{"compound": "Bi₂SbAsS₃Te₃", "system": "freestanding sheet", "method": "LDA", "remark": "doubtful", "valence band maximum below the vacuum level [eV]": 6.03}
{"compound": "portlandite (CaH₂O₂)", "system": "freestanding sheet, layer number N = 1", "method": "optB86b-vdW", "valence band maximum below the vacuum level [eV]": 5.01}
{"compound": "ordered Mg₀.₂₅Cd₀.₇₅I₂", "system": "freestanding sheet", "method": "PBE+D4", "valence band maximum below the vacuum level [eV]": 6.41}
{"compound": "magnesium cadmium zinc oxide MgCdZnO₃", "space_group": "P3m1", "system": "(112̄0) facet, slab thickness = 7.8 Å", "method": "PBE", "valence band maximum below the vacuum level [eV]": 5.77}
{"compound": "cadmium monosulfide", "space_group": "P6₃/mmc", "system": "(101̄0) facet, slab thickness = 13.2 Å", "method": "HSE06@PBE", "valence band maximum below the vacuum level [eV]": 6.31, "expt.": "CdS (P63mc): ionisation energy 7.26 eV (photoemission)"}
{"compound": "rubidium gold sulfide RbAuS", "space_group": "Cmcm", "system": "(100) facet, slab thickness = 9.9 Å", "method": "PW91", "valence band maximum below the vacuum level [eV]": 4.14}
{"compound": "Sb4S3Te3", "system": "neutral S vacancy (3-fold site) in a sheet, 20-atom cell", "method": "PBE", "valence band maximum below the vacuum level [eV]": 4.84}
{"compound": "β-gallium sesquioxide", "space_group": "C2/m", "system": "(100) facet, slab thickness = 17.9 Å", "method": "PBEsol", "valence band maximum below the vacuum level [eV]": 7.07}
{"compound": "indium monoantimonide-I", "system": "(110) facet, slab thickness = 13.9 Å", "method": "LDA", "valence band maximum below the vacuum level [eV]": 4.59, "expt.": "ionisation energy 4.77 eV (single crystal, (110) face, 300 K, p-type, 5e14 cm-3, photoelectric emission)"}
{"compound": "LiAlO2", "space_group": "P41212", "system": "(001) surface, 6.3 Å film", "method": "PBEsol", "valence band maximum below the vacuum level [eV]": 6.37}
{"compound": "AlCu2InO4", "space_group": "P-3m1", "system": "(11-20) surface, 6.2 Å film", "method": "PBE", "valence band maximum below the vacuum level [eV]": 4.72}
{"compound": "zircon-type BNbO₄", "system": "(110) facet, slab thickness = 4.4 Å", "method": "PBE", "valence band maximum below the vacuum level [eV]": 7.83}
{"compound": "HfSSe", "system": "freestanding sheet", "method": "PBE", "valence band maximum below the vacuum level [eV]": 5.81}
{"compound": "Bi2BrI5", "space_group": "Cm", "system": "sheet, 1 layer", "method": "PBE+D3(BJ)", "remark": "doubtful", "valence band maximum below the vacuum level [eV]": 6.55}
{"compound": "MoSSe", "space_group": "Cm", "system": "freestanding sheet, layer number N = 1", "method": "rev-vdW-DF2", "remark": "doubtful", "valence band maximum below the vacuum level [eV]": 5.62}
{"compound": "tetradymite-type Sb2SeTe2", "space_group": "R-3m", "system": "sheet, 1 layer", "method": "PBE+D3(BJ)", "valence band maximum below the vacuum level [eV]": 4.88}
{"compound": "2H-aluminum monophosphide", "system": "(101̄0) facet, slab thickness = 6.7 Å", "method": "LDA", "valence band maximum below the vacuum level [eV]": 5.90}
{"compound": "alpha-elemental bismuth", "system": "(0001) facet, slab thickness = 3.9 Å", "method": "PBEsol", "valence band maximum below the vacuum level [eV]": 4.71}
{"compound": "indium aluminum oxide InAlO₃", "space_group": "Cc", "system": "(010) facet, slab thickness = 12.3 Å", "method": "PBE", "valence band maximum below the vacuum level [eV]": 6.51}
{"compound": "BaHCl", "system": "(100) film, about 9 Å thick, with Sr for the outermost Ba", "method": "RPBE", "valence band maximum below the vacuum level [eV]": 5.66}
{"compound": "ordered Zn₀.₅Cd₀.₅O", "space_group": "P4/mmm", "system": "(110) facet, slab thickness = 6.9 Å", "method": "r²SCAN", "valence band maximum below the vacuum level [eV]": 4.71}
{"compound": "α-stannous selenide", "space_group": "Pnma", "system": "freestanding sheet, layer count 3", "method": "HSE06@PBE", "valence band maximum below the vacuum level [eV]": 4.61, "expt.": "SnSe (orthorhombic (GeS-type, Pnma)): ionisation energy 4.92 eV ((100) face, XPS secondary cut-off)"}
{"compound": "C", "system": "P substituting for C in a sheet, 1 in 32", "method": "r²SCAN+D3(BJ)", "valence band maximum below the vacuum level [eV]": 4.62}
{"compound": "ordered SnS₀.₅Se₁.₅", "space_group": "Pm", "system": "freestanding sheet, layer count 2", "method": "HSE06@PBE", "remark": "doubtful", "valence band maximum below the vacuum level [eV]": 6.54}